Calculated properties

Ga₄NP₂As (Cm, No. 8), ε_[001] = +1.5%, uniaxial by SOGGA => V/N 18.1 Å^3/atom
C₂H₇N₃O₂ (P1̄, No. 2) by r2SCAN+D3(BJ) => V/N 7.7 Å^3/atom; vs measured: volume = 7.98 Å³/atom (293 K, diffraction)
MoPt (Pmma), +3% biaxial strain in the (001) plane by MEAM (force field) => V/N 15.4 Å^3/atom
Ta₃Cu₅ (P4/mmm, No. 123), +0.8% isotropic strain within the (001) plane by r²SCAN => V/N 14.1 Å^3/atom
FeCoIn (P3m1, No. 156) by PET-OMat-S (machine-learned potential) => V/N 14.1 Å^3/atom
Ag7Zr6F31 (R-3), +1% uniaxial strain along [11-20] by PET-OMat-S (machine-learned potential) => V/N 13.1 Å^3/atom; vs measured: unstrained Ag7Zr6F31 (R-3): volume = 12.61 Å³/atom (diffraction)
Ti₂WAl₂ (C2/m, No. 12) by r²SCAN => V/N 15.9 Å^3/atom
YRu₂Cd₃ (P6/mmm, No. 191), at p = 10 GPa by GGA-PBEsol => V/N 18.1 Å^3/atom
Nb₅Se₄ (I4/m, No. 87), +2% isotropic strain within the (110) plane by MACE-MPA-0 (machine-learned potential) => V/N 19.4 Å^3/atom
CdSnBi2 (Fm-3m) by PET-MAD-S 1.6 (machine-learned potential) => V/N 28.2 Å^3/atom
TaVSi₂As₂ (P4mm, No. 99), +2.4% isotropic strain within the (110) plane by GGA-PBEsol => V/N 15.5 Å^3/atom
Gd₉ZnGa₂ (Cmmm, No. 65) by r²SCAN => V/N 28.8 Å^3/atom
CaScMn₂Ge₂ (P3̄m1, No. 164), parallel spins by AM05 => V/N 18.4 Å^3/atom
Al₃GaN₃P (P1, No. 1) by GGA-PBEsol => V/N 12.7 Å^3/atom
PtGe (platinum monogermanide) (P6₃/mmc, No. 194) by AM05 => V/N 16.8 Å^3/atom; vs measured: PtGe (Pnma): volume = 16.14 Å³/atom (diffraction)
HfTiPd₂Ni₂Al₂ (Pmn2₁, No. 31), -1% isotropic strain within the (001) plane by GGA-PBEsol => V/N 14.2 Å^3/atom
YSc₄Ir₅ (P4/mmm, No. 123) by r²SCAN => V/N 17.3 Å^3/atom
NdCuIn₃ (I4mm, No. 107) by GGA-PBEsol => V/N 23.0 Å^3/atom
Mg4SSe2Te (C222), P-4m2 order by HSE => V/N 26.9 Å^3/atom
Ni₄Cu₅Sn₃ (P3m1, No. 156), -0.5% isotropic strain within the (112̄0) plane by r²SCAN => V/N 13.2 Å^3/atom
HgMoIr₂ (P4/mmm, No. 123) by r²SCAN => V/N 15.9 Å^3/atom
Sb₂SeTe₂ (R3m, No. 160) by r2SCAN+rVV10 => V/N 30.9 Å^3/atom; vs measured: Sb2SeTe2 (R-3m): volume = 30.32 Å³/atom (302 K, diffraction)
Pd₉AgBi₂ (P4/mmm, No. 123), at p = 2 GPa by PET-MAD-S 1.6 (machine-learned potential) => V/N 16.5 Å^3/atom
Ge₄SSeTe₂ (I4̄2m, No. 121) by GGA-PBEsol (remark: doubtful) => V/N 28.3 Å^3/atom
BaCaBiBr (R3̄m, No. 166) by LAK => V/N 41.3 Å^3/atom
Hf₃Zr₃PdSb₂ (P6̄2m, No. 189) by r²SCAN => V/N 21.5 Å^3/atom
Sc₃P₂Bi (P6₃/mmc, No. 194) by GGA-PBEsol => V/N 20.4 Å^3/atom
Sn3GeTe4 (Pmmm) by GAM => V/N 34.8 Å^3/atom
beta-Sn (I41/amd), +2.4% uniaxial strain along [001] by GFN1-xTB (tight binding) => V/N 22.7 Å^3/atom; vs measured: unstrained Sn (I41/amd): volume = 27.05 Å³/atom (diffraction)
La₄AsSe₇ (P4̄m2, No. 115) by SevenNet-0 (machine-learned potential) => V/N 25.8 Å^3/atom
YMnCuAs₂ (I4̄m2, No. 119) by SevenNet-0 (machine-learned potential) (remark: not the ground state) => V/N 18.1 Å^3/atom
MoGe₂ (molybdenum digermanide) (P6₂22, No. 180) by GGA-PBEsol => V/N 14.8 Å^3/atom; vs measured: MoGe2 (Pnma): volume = 15.65 Å³/atom (diffraction)